First-principles data

- tetragonal Sr3Sc2O5Se (P4/mmm), with the lattice vectors of Sr3Sc2O5Te: N12 (remark: without LO-TO splitting) ω_max(Γ) 709 1/cm
- tetragonal CaNiC (P42/mmc), with the lattice vectors of CaNiN: r2SCAN D(E) averaged from about 0.2 eV below to about 0.2 eV above EF 0.372 states/eV per atom, largest local spin magnetic moment μ_spin 0.000 Bohr magnetons
- cubic Zr6PtAg (Pm-3): MACE-MPA-0 (machine-learned potential) aggregate compressional wave velocity VP 4.389 km/s, shear sound speed (polycrystalline) 1.943 km/s, ΘD (elastic) 237.8 K
- cubic GdB6 (Pm-3m): r2SCAN D(E) averaged from about 0.2 eV below to about 0.2 eV above EF 0.157 states/eV per atom, spin polarization around the Fermi energy -30.92 %, largest local spin magnetic moment μ_spin 6.685 Bohr magnetons; vs experimental value: ordered moment = 6.9 μB (for Gd, neutron diffraction)